DFT results

Within vdW-DF2, ordered Sr0.5Ca0.5O2 [C2] is found to have a theoretical minimum direct band gap of 2.904 eV.
Measurements on unstrained ZnP2 (P43212) find a smallest direct gap of 2.46 eV (at an unstated temperature). Within HSE06, ZnP2 [Pna2_1] (on the lattice of HgP2) is found to have a theoretical minimum direct band gap of 2.519 eV.